Calculated properties

At the DFT (PBEsol) level, orthorhombic Hf2CoN2 (space group Fmmm, no. 69) shows an average volume per atom of 11 Å3/atom.
At the DFT (r2SCAN) level, orthorhombic K2RbAuBr2 (space group Imm2, no. 44) shows a theoretical band-gap energy of 3.7 eV.
According to DFT (r2SCAN), substitutional germanium on the gallium site (site 2 of 5) in triclinic In2Ga5As2Sb5 (space group P1, no. 1) (1-in-10 replacement) has an a-axis length of 4.375 Å, a length of lattice vector b of 9.640 Å, a lattice parameter c of 10.61 Å, an average of the 4 shortest interatomic distances from the doping site of 2.611 Å and a relative change in mean atomic volume of 0.770 %.
According to WC, hexagonal Ga3N2As (space group P63mc, no. 186) has a theoretical gap between the highest occupied and lowest unoccupied levels of 0.000 eV.
At the DFT (r2SCAN) level, orthorhombic TaO2F (space group Imma, no. 74) shows a theoretical maximum bandgap in the neighbourhood of the Fermi energy of 3.038 eV and a theoretical gap between the highest occupied and lowest unoccupied levels of 3.038 eV. In the lab, TaO2F (perovskite-type with empty A site, Pm-3m) shows a band gap of 4.1 eV (powder, diffuse reflectance).
At the DFT (r2SCAN) level, a neutral Hf vacancy (site 2 of 3) in Hf3NbCN2 (space group Imm2) (35-atom cell, from the pure elements) shows an energy of formation of 2.8 eV.
At the PBEsol+DMFT level, an orthorhombic V2TiO5(001) slab (space group Cmcm, no. 63) (d_slab = 4.9 Å) shows a highest long-lived on-site d-electron moment in the paramagnetic (PM) phase of 1.941 Bohr magnetons and an instantaneous d-shell moment (maximum over sites) of 2.178 Bohr magnetons.
At the DFT (r2SCAN) level, monoclinic ordered In0.75Ga0.25Te0.5S0.5 (space group Pm, no. 6) (remark: doubtful) shows a hole effective mass (harmonic mean over directions) of 0.361 m_e.
At the hybrid DFT (HSE06) level, a monoclinic FePdNi4(110) slab (space group C2/m, no. 12) (d_slab = 12.8 Å) shows an electronic DOS in a window of about ±0.2 eV centered on the Fermi energy of 0.254 states/eV per atom, a spin polarization near the Fermi level of -21.52 % and a highest spin magnetic moment among all atomic sites of 3.483 Bohr magnetons.
According to hybrid DFT (HSE06), Co substituting for Al in AgAlO2 (space group P63/mmc) (1 in 8) has a substitutional energy of 4.3 eV.
At the DFT (PBEsol) level, substitutional silicon in beta-Co (1-in-27 replacement) shows an a-axis length of 3.466 Å, an average of the 12 shortest interatomic distances from the doping site of 2.472 Å and a relative change in mean atomic volume of -0.403 %.
According to hybrid DFT (HSE06), rhombohedral Sc2BiTe (space group R-3m, no. 166) has an electronic DOS in a window of about ±0.2 eV centered on the Fermi energy of 0.438 states/eV per atom and an average Fermi velocity of 5.960 10⁵ m/s.